Calculated properties

BaPb₂BrF₅ (space group P4/nmm)
functional: r2SCAN
average volume per atom: 19.2 Å³ per atom

MgZnGe₂P₄ (space group I4̄)
functional: HSEsol
average volume per atom: 20.6 Å³ per atom

Ta₂VW₆As (space group P4/nmm)
functional: r2SCAN
average volume per atom: 16.1 Å³ per atom

Hf₂Pd (space group I4/mmm)
functional: r2SCAN
average volume per atom: 19.3 Å³ per atom
observed: volume 19.48 Å³/atom (diffraction)

LuMg₂TaO₆ (space group R3)
functional: r2SCAN
average volume per atom: 11.4 Å³ per atom

TlHgF₃ (space group P6₃mc)
functional: HSE06
average volume per atom: 24.4 Å³ per atom

KO₃ (space group Cmcm)
functional: r2SCAN
average volume per atom: 16.7 Å³ per atom
observed: KO3 (I4/mcm): volume 16.64 Å³/atom (253 K, diffraction)

LiMoO₂ (space group Fd3̄m)
functional: r2SCAN+U+rVV10
average volume per atom: 10.6 Å³ per atom

Mg6Zr4As5Se5 (space group P-3m1)
functional: LDA
average volume per atom: 19.6 Å³ per atom

FeScF₆ (space group R3̄)
functional: r2SCAN+U
average volume per atom: 14.0 Å³ per atom

PtPb₂ (space group I4/mcm)
functional: r2SCAN+rVV10
average volume per atom: 23.4 Å³ per atom

NaCoO₂ (space group Pna2₁)
functional: r2SCAN+U
average volume per atom: 13.3 Å³ per atom